Computed values

formula; symmetry; system; method; remark; result; measured
InAlP2; P3m1; -; GFN1-xTB (tight binding); -; average volume per atom 24 A^3/atom; -
CrOCl; -; Se_Cl in a sheet, 12.5% Se substitution; PBE; doubtful; CBM depth below vacuum 5.4 eV; -
Cs₂PbSnBr₂Cl₄; I4/mmm; -; PBEsol; -; theoretical Eg 0.8 eV; -
Sr2MgH6; P-3m1; (10-10) surface, 14.1 Å film; PBE0@PBE; -; theoretical direct gap Eg,dir 3.126 eV; -
Mg4Ag3Au; Im-3m; neutral Mg-on-Au antisite, 64-atom cell; PBEsol; -; average DOS within approximately ±0.4 eV of the Fermi level 0.282 states/eV per atom; -
Ge3Si3N8; R-3m; neutral Si-on-Ge antisite (4-fold site), 28-atom cell, from the pure elements; PBEsol; doubtful: it includes the strain energy of another functional's geometry; defect formation energy -1.8 eV; -
B2 MgAu; Pm-3m; -; RPBE+D3; -; "average DOS within approximately ±0.2 eV of the Fermi level 0.271 states/eV per atom; ⟨vF⟩ 13.06 10⁵ m/s"; -
alpha-Ge; -; (1 1 1) face, 16.3 Å thick hydrogen-passivated film; r2SCAN; -; CBM depth below vacuum 3.8 eV; -
rutile SnO2; P42/mnm; neutral H interstitial, 24-atom cell; rSCAN; -; "theoretical largest gap near EF 1.748 eV; theoretical energy gap between occupied and unoccupied states 0.000 eV"; undoped SnO2 (rutile, P42/mnm): band gap = 3.8 eV (powder, UV-vis-NIR diffuse reflectance)
InF3; R-3c; (11-20) surface, 10.8 Å film; PBEsol; -; "mean NN distance 2.038 Å; distance between the top and bottom atomic planes of the slab 10.97 Å; shortest interatomic distance 1.927 Å"; -
Li₈Ge₂SO₇; Pm; -; PBE; -; theoretical Eg 2.8 eV; -
cubic Sc₃In; -; -; LDA; -; "average DOS within approximately ±0.2 eV of the Fermi level 1.754 states/eV per atom; ⟨vF⟩ 1.792 10⁵ m/s"; -
ordered Hf₀.₅Ti₀.₅S₃; Pm; 2D sheet, 1-layer; PET-MAD-S 1.6 (machine-learned potential); doubtful: it includes the strain energy of another functional's geometry; ΔEf -1.3 eV atom⁻¹; -
In₄AlP₄As; Cm; -; PET-OMat-S+D3(BJ) (machine-learned potential); -; "shear sound speed (polycrystalline) 2.657 km s⁻¹; Debye temperature derived from elastic moduli 302.3 K"; -
TiMo₃N₂; Imm2; (0 1 0) face, 4.2 Å thick film; PBEsol; -; surface energy per unit area 2.1 J/m²; -
BNbO4; I41/amd; neutral B vacancy, 36-atom cell, from the pure elements; PBE; doubtful: it includes the strain energy of another functional's geometry; defect formation energy 10.7 eV; -
Ga₃Al₂BAsSb₅; P1; Bᵢ[0], 24-atom simulation cell, with respect to the elemental phases; LDA; doubtful; defect formation energy 2.2 eV; -
Sn₆Ge₅Si; P1; Hᵢ[0], 24-atom simulation cell, with respect to the elemental phases; r2SCAN; -; defect formation energy 1.3 eV; -
permingeatite (Cu₃SbSe₄); -; Cd_Cu (site 1 of 2), 16.7% Cd substitution; PBE; doubtful: the average over energy may be far from the value at the Fermi level itself, and can even change the other way; average DOS within approximately ±0.4 eV of the Fermi level 0.420 states/eV per atom; -
InAlSbAs; P3m1; (11-20) surface, 10.9 Å film; PBE; -; surface energy per unit area 0.4 J/m²; -
Al₃Ni; Pm3̄m; -; EAM (force field); -; enthalpy of mixing ΔH_mix with respect to pure Fm3̄m aluminum and Fm3̄m nickel -260.6 meV per atom; -
H₂CdO₂; Cm; Mg_Cd, substituted fraction x = 1/6; HSE06@PBE; -; "theoretical largest gap near EF 3.556 eV; theoretical energy gap between occupied and unoccupied states 3.556 eV"; H2CdO2 (P-3m1): band gap = 4.45 eV (nanostructure, 40 nm, optical absorption)
Y₂ScInN₄; C2/m; (0 1 0) face, 5.0 Å thick film; r2SCAN+D3(BJ)-ATM; -; ionization potential (IP) 3.3 eV; -
Ga₃Al₂P₃As₂; Cm; Se_As (next to 3 Al and 1 Ga), substituted fraction x = 1/6; r2SCAN+rVV10; -; "theoretical largest gap near EF 1.865 eV; theoretical energy gap between occupied and unoccupied states 0.000 eV"; -